Simulation summary

cubic AlCo7 (Fm-3m) / SCAN+rVV10 / density of states within about 0.4 eV of the Fermi level: 0.658 states/eV per atom / spin polarisation near the Fermi level: -40.32 % / largest spin moment on one atom: 1.632 μB
tetragonal Au5Pd4 (I4/mmm) / EAM (force field) / elastic constant C44: 53.14 GPa / Poisson's ratio (Hill average): 0.405 / longitudinal speed of sound in a polycrystal: 3.694 km/s / transverse speed of sound in a polycrystal: 1.474 km/s / elastic Debye temperature: 197.4 K
ullmannite-type IrSbSe (P213), Fe substituting for Ir, 1 in 8 / DFT-LDA / net spin moment of the cell: 1 μB / largest spin moment on one atom: 1.111 μB
monoclinic GaZnFe4(110) surface (C2/m), slab thickness = 3.5 Å / GGA-PBEsol / net moment: 1.74 μB/atom
trigonal Sn3S5Se (P31m) / SevenNet-l3i5+D3(BJ) (machine-learned potential) / bulk modulus: 33 GPa
cubic InAuLaSr (F-43m), neutral La_In center, 32-atom simulation cell / HISS / density of states within about 0.4 eV of the Fermi level: 0.516 states/eV per atom
tetragonal Al2Co3Si(110) surface (P4/mmm), slab thickness = 5.9 Å / HSE (remark: doubtful: it includes the strain energy of another functional's geometry) / surface energy: 1.86 J/m2
rhombohedral GaTi2C (R3m), N_C center, 1-in-7 replacement / r²SCAN / lattice constant a: 3.052 Å / lattice constant c: 20.13 Å / mean distance from the doped site to its 6 nearest neighbours: 2.087 Å / change in volume per atom: -0.812 %
tetragonal Zn2ZrSb (I-4m2) / PET-MAD-S 1.6 (machine-learned potential) / energy of formation: -0.35 eV/atom
orthorhombic WTaS4 (Pmmn) / rVV10 / volume: 19.3 Å³/atom
monoclinic ordered Pb2SnSTe0.5Se1.5 (Cm) / SevenNet-l3i5 (machine-learned potential) / volume: 29.1 Å³/atom
Hf4Fe, (100) film, about 12 Å thick, with Sc for the outermost Hf / GGA-PBEsol / mean distance to the nearest neighbour: 2.639 Å / height between the outermost atoms: 10.65 Å / distance from a replaced site to the nearest atom of the rest of the film: 3.032 Å
monoclinic cadmium orthostannate(010) surface (C2/m), slab thickness = 8.2 Å / HSE / electron affinity: 4.36 eV
HfZrSn2S8 (C2/m), Se substituting for S (next to 1 Hf, 1 Sn and 1 Zr), 1 in 16 / PET-OMAD-S+D3(BJ) (machine-learned potential) / substitution energy: 0.51 eV
tetragonal Ti4Hf3N7 (I4mm), C_N center (site 1 of 7), 7.14% C doping / HSE12s / density of states within about 0.4 eV of the Fermi level: 0.296 states/eV per atom
tetragonal Pd2Sc3Mg(110) surface (P4/mmm), slab thickness = 9.5 Å / r²SCAN / calculated band gap: 0.00 eV
SrPdAuSn2 (Cmme) / r²SCAN / lattice constant a: 6.635 Å / lattice constant b: 6.669 Å / lattice constant c: 10.87 Å
tetragonal BiCa (P4/mmm), neutral C_i center, 32-atom simulation cell / SG4 (remark: doubtful) / density of states within about 0.4 eV of the Fermi level: 0.401 states/eV per atom
orthorhombic Pb3MgS2Se2 (Pmm2), neutral V_Pb center (site 1 of 3), 32-atom simulation cell / DFT-LDA / calculated widest gap near the Fermi level: 0.438 eV / calculated gap between filled and empty levels: 0.000 eV
C15 TiCo2 (Fd-3m), As substituting for Ti, 1 in 8 / r²SCAN / density of states within about 0.4 eV of the Fermi level: 1.049 states/eV per atom / spin polarisation near the Fermi level: -33.55 % / net spin moment of the cell: 17.36 μB / largest spin moment on one atom: 1.546 μB
hexagonal Co6ZrSi6(10-11) surface (P6/mmm), slab thickness = 7.3 Å / GGA-PBEsol / density of states within about 0.2 eV of the Fermi level: 0.759 states/eV per atom
monoclinic Ru4CoRh3 (P2/m) / r²SCAN / mean distance from Co to its 12 nearest neighbours: 2.652 Å / mean distance from Ru to its 12 nearest neighbours: 2.665 Å
Ba2LaRuO6 (P-1) / GGA-PBEsol (remark: not the ground state; doubtful: differences from other cells or methods may come from unequal k-meshes, smearings or other settings) / largest spin moment on one atom: 1.666 μB; vs experiment: ordered moment = 1.96 μB (powder, for Ru, neutron diffraction)
orthorhombic CrHfSi(010) surface (Pnma), slab thickness = 5.1 Å / r2SCAN+rVV10 (remark: doubtful: the run may have ended in a false, metastable or unconverged electronic or spin state) / work function: 4.12 eV